Calculated properties

## ordered Mg$_{0.8}$Cd$_{0.2}$S in R3m
DFT (PBE) results
calculated lowest direct band-gap energy E$_{dir}$: 2.252 eV

## KH$_3$F$_4$ in R$\bar{3}$c
HSE06@PBE results
calculated lowest direct band-gap energy E$_{dir}$: 9.571 eV

## ordered Mg$_{0.5}$Zn$_{0.5}$O in R$\bar{3}$m
DFT (PBE) results
calculated lowest direct band-gap energy E$_{dir}$: 2.716 eV
measured: Mg0.5Zn0.5O (alloy, P63mc): band gap = 4.5 eV (film)

## ordered Na$_{0.5}$Li$_{0.5}$NbO$_3$ in R3
DFT (PBE) results
calculated lowest direct band-gap energy E$_{dir}$: 3.221 eV

## ordered Sn$_{0.5}$Si$_{0.5}$O$_2$ in Pmn2$_1$, biaxially strained by +2.4% in the (001) plane
PBE+D3 results
calculated lowest direct band-gap energy E$_{dir}$: 1.281 eV

## ordered AlP$_{0.25}$As$_{0.75}$ in Pmm2
DFT (PBEsol) results
calculated lowest direct band-gap energy E$_{dir}$: 1.293 eV

## ScLuAl$_2$O$_6$ in P$\bar{3}$m1
r2SCAN meta-GGA results
calculated lowest direct band-gap energy E$_{dir}$: 5.068 eV

## spinel Y$_2$CdS$_4$ in Fd$\bar{3}$m, biaxially strained by +1% in the (001) plane
r²SCAN+D3(BJ) results
calculated lowest direct band-gap energy E$_{dir}$: 1.560 eV

## ZnO in F$\bar{4}$3m
PW91 results
calculated lowest direct band-gap energy E$_{dir}$: 0.698 eV
measured: band gap = 3.27 eV (zinc blende)

## Ga3AlAs4 in Pm, -2% biaxial strain in the (001) plane
HSE06@PBE results
calculated lowest direct band-gap energy E$_{dir}$: 1.516 eV
measured: Ga0.75Al0.25As (alloy, F-43m): band gap = 1.81 eV (film, 300 K, direct, reflectivity)

## GeS, freestanding sheet, uniaxial strain of -1.2% in the sheet plane, transverse to the shortest primitive vector
DFT-LDA results
calculated lowest direct band-gap energy E$_{dir}$: 1.383 eV

## Zr$_2$HfO$_6$ in I4/mmm, at 6 gigapascals
BLYP results
calculated lowest direct band-gap energy E$_{dir}$: 3.602 eV